DFT results

- triclinic Mn$_2$InSbO$_6$ (P-1): r2SCAN+U mean atomic volume 12.6 Å3/atom
- orthorhombic bismuth antimonate (BiSbO$_4$) (Pnna): r2SCAN meta-GGA mean atomic volume 13.5 Å3/atom [measured: BiSbO4 (C2/c): volume = 12.86 Å³/atom (293 K, diffraction)]
- Al4SnTe4 (I-4): r2SCAN meta-GGA mean atomic volume 31.6 Å3/atom
- Ti2V4C5 (P3112): r2SCAN meta-GGA mean atomic volume 10.1 Å3/atom
- orthorhombic TiInB (Cmcm): r2SCAN meta-GGA mean atomic volume 15.3 Å3/atom
- triclinic In$_7$GeCAs$_7$S$_{32}$ (P1), no spin: r2SCAN+rVV10 mean atomic volume 24.6 Å3/atom
- LiZn2BO4 (Pc): r2SCAN meta-GGA mean atomic volume 9.4 Å3/atom
- tetragonal Nb$_4$O$_5$ (I4/m): GGA-PBEsol mean atomic volume 10.7 Å3/atom [measured: Nb4O5 (P42/nmc): volume = 11.83 Å³/atom (diffraction)]
- Ag1 Ge1 In1 S4 (I-4, tetragonal): r2SCAN meta-GGA mean atomic volume 23.7 Å3/atom
- K3GaWN4 (Pnna): r2SCAN meta-GGA mean atomic volume 18.7 Å3/atom
- tetragonal Pd$_4$Pt$_5$Bi (I4/mmm): r2SCAN+rVV10 mean atomic volume 15.8 Å3/atom
- hexagonal Mo$_5$N$_6$ (P6$_3$/mcm): DFT-LDA mean atomic volume 10.1 Å3/atom
- hexagonal CuReCl$_4$ (P6$_3$/mmc): r2SCAN+rVV10 mean atomic volume 20.9 Å3/atom
- rhombohedral Li$_3$Ni$_2$ (R-3m): GGA-PBEsol mean atomic volume 12.1 Å3/atom
- trigonal NdGeSbO$_6$ (P312): r2SCAN meta-GGA mean atomic volume 12.9 Å3/atom
- cubic BaHg$_3$ZnTe$_5$ (P2$_1$3): r2SCAN meta-GGA mean atomic volume 35.2 Å3/atom